Simulation summary

According to GGA-PBEsol, ZnIn₂ in I4/mcm has a density of states within about 0.4 eV of the Fermi energy of 0.396 states/eV per atom. At the GGA-PBE level, a neutral Y antisite on the Sc site (YSc) in YScAlN₃ in P3m1 (24-atom cell, from the pure elements) shows a defect formation energy of 0.90 eV. At the GGA-PBEsol level, TiNbSi₄(110) surface in F222 (8.3 Å film) shows a vacuum work function of 4.21 eV. According to GGA-PBE, ZrGa₃(100) surface in I4/mmm (9.7 Å film) has a calculated electronic band gap of 0.00 eV. At the GGA-PBE level, VSiC₂(112̄0) surface in R3m (6.2 Å film) shows a vacuum work function of 4.36 eV. According to PBE+D3(BJ), an atomically thin sheet of Zr₂S₂SeTe in Pm (2 layers) has a cleavage energy of 0.45 J/m². At the GGA-PBEsol level, Sr₄HfNb₃O₁₂ in P1̄ shows a formation energy of -3.09 eV per atom. At the HSE06+D3(BJ) level, InGaZnO₄(112̄0) surface in R3m (6.6 Å film) shows a calculated direct band gap of 3.309 eV. Experiment gives bulk InGaZnO4 (R-3m) a band gap of 3.27 eV (powder, optical gap). At the GGA-PBEsol level, SnPbSi4C5Ge in Cm shows a formation energy of 0.50 eV per atom. According to GGA-PBEsol, Ge-site P (PGe) (site 2 of 2) in Si₃CGe₂ in P3m1 (12.5% P) has a lattice parameter a of 3.628 Å, a c-axis length of 9.029 Å, an average nearest-neighbor distance at the 4-coordinate dopant site of 2.291 Å and a volume change per atom of -1.762 %. According to GGA-PBE, a neutral N monovacancy (VN) (site 4 of 6) in ordered In₀.₅Al₀.₅N in P3m1 (36-atom cell) has a mean radial displacement of the defect's first coordination shell (positive outward) of -0.101 Å and a maximum atomic displacement in the host lattice of 0.161 Å. At the PET-MAD-S 1.6+D3(BJ) (machine-learned potential) level, Sb2SSeTe in R3m shows a volume per atom of 27.8 Å³/atom.